Calculations on orthorhombic MnO3Cl (space group No. 36) with r2SCAN+D3(BJ) yield an atomic volume of 16.8 Å3/atom. Calculations on A15 Ta3Sn (+2% biaxial strain in the (110) plane) with DFT-r2SCAN yield an atomic volume of 18.9 Å3/atom. Experiment gives unstrained Ta3Sn (Pm-3n) a volume of 18.36 Å³/atom (diffraction).